Task: estimate the DFT-PBE result for the (11-20) surface of InAl2N3 (P3m1) (4.9 Å film).
Answer: electron affinity (EA) 4.22 eV

Task: estimate the DFT-PBE result for the (100) surface of HgTeWO6 (P-421m) (10.6 Å film).
Answer: γ_surf 0.31 J m-2

Q: What does HSE06@PBE give for the (11-20) surface of AlGa2As3 (P3m1) (6.0 Å film)?
A: The calculated minimum direct energy gap is 1.265 eV.

Task: estimate the PET-MAD-S 1.6 (machine-learned potential) result for ordered Ta0.75Nb0.25C (110) (P4/mmm) (11.2 Å thick).
Answer: γ_surf 1.47 J m-2

Task: estimate the DFT-PBEsol result for ordered Mg0.4Zn0.6O (Imm2).
Answer: unit-cell parameter a 3.244 Å, b 16.18 Å and lattice parameter c 4.516 Å

Task: estimate the HSE06@PBE result for InGaSeTe (100) (C2) (12.7 Å thick).
Answer: electron affinity (EA) 4.15 eV

Q: What does DFT-PBEsol give for the (010) surface of La3Pb7 (Cmmm) (13.0 Å film)?
A: The γ_surf is 0.71 J m-2.

Q: What does PBE+D3(BJ) give for As2Se3 (P2_1/c)?
A: The V/N is 23.9 Å3/atom.
Experiment gives it a volume of 25.62 Å³/atom (diffraction).

Task: estimate the PET-OMat-S (machine-learned potential) result for Hf4CN3 (C2/m).
Answer: E_form -1.65 eV atom⁻¹

Task: estimate the DFT-PBEsol result for the (110) surface of HfSiO4 (F-43m) (5.8 Å film).
Answer: VBM depth below vacuum 5.33 eV

Q: What does DFT-PBE give for Zr2Ti2NbN5 (100) (C2/m) (13.6 Å thick)?
A: The electronic density of states near the Fermi level (within about 0.2 eV) is 0.480 states/eV per atom.

Q: What does DFT-r2SCAN give for PdNiGe (001) (P4/nmm) (18.9 Å thick) (remark: doubtful: it includes the strain energy of another functional's geometry)?
A: The γ_surf is 1.19 J m-2.

Task: estimate the DFT-PBEsol result for a Ga_Hg center in CdHgZnTe3 (P3m1) (-2.4% biaxial strain in the (0001) plane (indexed on the ordered cell), 1 in 4).
Answer: unit-cell parameter a 4.386 Å, lattice parameter c 11.24 Å, avg. dopant–NN distance (4 neighbors) 2.678 Å and relative variation of the volume per atom 0.125 %

Task: estimate the PBE+D3(BJ) result for In5GaSe5S (P3m1).
Answer: unit-cell parameter a 3.958 Å and lattice parameter c 24.52 Å

Task: estimate the PET-OMat-S (machine-learned potential) result for monoclinic Cr3Se4 (110) (7.0 Å thick).
Answer: γ_surf 0.52 J m-2

Task: estimate the DFT-PBEsol result for the (110) surface of Pd (Fm-3m) (9.6 Å film).
Answer: calculated bandgap energy 0.00 eV
When bulk Pd (Fm-3m) is measured, the band gap is 0 eV (a metal, no gap).

Q: What does DFT-HSE06 give for a two-dimensional (2D) nanosheet of PdPtTe4O10 (P-1) (1L nanosheet)?
A: The calculated bandgap energy is 1.58 eV.

Q: What does DFT-PBE give for a Ge_Al center in Ta5Al2C3 (R-3m) (x_Ge = 16.7%)?
A: The unit-cell parameter a is 3.110 Å, the lattice parameter c is 49.39 Å, the avg. dopant–NN distance (12 neighbors) is 2.965 Å and the relative variation of the volume per atom is -0.322 %.

Task: estimate the DFT-PBEsol result for ThFe2CSi (100) (Cmcm) (5.8 Å thick).
Answer: γ_surf 2.60 J m-2

Task: estimate the PET-MAD-S 1.6 (machine-learned potential) result for Zn3Ag (Imm2) (remark: doubtful: the cell and its end members may not have kept one structure).
Answer: ΔE_mix vs. P63/mmc Zn and P63/mmc Ag -50.10 meV/atom

Q: What does HSE06@PBE give for a two-dimensional (2D) nanosheet of 1T-HfSe2 (P-3m1) (N = 5 layers)?
A: The VBM depth below vacuum is 5.88 eV.

Task: estimate the MACE-MPA-0 (machine-learned potential) result for a neutral In vacancy in InGaN2 (P-4m2) (32-atom cell, from the pure elements).
Answer: formation energy E_f 5.00 eV

Task: estimate the PBE+D4 result for a neutral v_Mg center (next to 2 Se and 2 Te) in Mg3SeTe2 (I-4m2) (30 atoms per supercell, pure elements as reference) (remark: doubtful: it includes the strain energy of another functional's geometry).
Answer: formation energy E_f 4.28 eV

Q: What does MACE-MPA-0 (machine-learned potential) give for a neutral P_Ga center in InGaAl2P4 (Pm) (32 atoms per supercell, pure elements as reference)?
A: The formation energy E_f is 2.15 eV.